beta-tellurium trioxide, uniaxially strained by +3% along [0001], zero transverse strain by M06-SX => calculated direct band gap 2.997 eV
intermetallic Ru2PtAl3 (space group P2/m) by DFT (r2SCAN) => volume per atom 13 Å³/atom
AgAlSe2 (silver aluminum diselenide) (space group P-4m2), +2.4% equibiaxial strain in (001), other strain components zero by DFT (r2SCAN) => calculated band gap 1.1 eV; vs expt.: unstrained AgAlSe2 (I-42d): band gap 2.55 eV
Cu3Ni (space group P63/mmc), on the lattice of Cu3Al by LAK => calculated band gap 0.0 eV; vs expt.: unstrained Cu0.75Ni0.25 (alloy, Fm-3m): band gap 0 eV (metallic, no gap)
PbSiO4 (space group C2221) by DFT (r2SCAN) => formation energy per atom -1.8 eV atom⁻¹
RbTaO3 (rubidium tantalate) (space group R-3) by hybrid DFT (HSE06) (remark: without LO-TO splitting) => maximum zone-center phonon frequency (no LO-TO splitting) 795 cm⁻¹
intermetallic LiTaIrAl (space group F-43m), +4.5% equibiaxial strain in (001) by r2SCAN+D3(BJ) (remark: without LO-TO splitting) => maximum zone-center phonon frequency (no LO-TO splitting) 455 cm⁻¹
iridium lead germanide Ir2PbGe (space group P-6m2) by rev-vdW-DF2 (remark: doubtful) => electronic density of states near the Fermi level (within about 0.4 eV) 0.471 states/eV per atom
K2TeBr4 (space group I4/mmm) by RS-DDH => calculated direct band gap 3.809 eV
barium yttrium gold oxide Ba2YAuO6 (space group Fm-3m) by DFT (r2SCAN) => lowest zone-center optical phonon frequency (negative if imaginary) 61.27 cm⁻¹, direction-averaged optical dielectric constant 5.243, isotropically averaged refractive index n(λ → ∞) 2.290, refractive index difference ne − no 0.000
CuScOTe (space group P4/nmm) by SCAN+rVV10 => hole eff. mass (directional harmonic avg.) 0.405 m_e
In4BAs2PSb2 (space group Cm), -2.4% equibiaxial strain in (001) by vdW-DF2 => strain-induced change in total energy 8.718 meV/atom, ⟨σ∥⟩ (tension positive) -1.946 GPa
LaRh2B2N (space group I4/mmm) by DFT (r2SCAN) => volume per atom 13 Å³/atom
HgZn3S3Se (space group P3m1) by DD-RSH-CAM => calculated direct band gap 2.335 eV
W3Ag (space group Pm-3m) by RPA@r2SCAN => formation energy per atom 0.6 eV atom⁻¹
MoGeO2 (space group C2/m), -1% equibiaxial strain in (010) by DFT (r2SCAN) => lowest zone-center optical phonon frequency (negative if imaginary) 78.88 cm⁻¹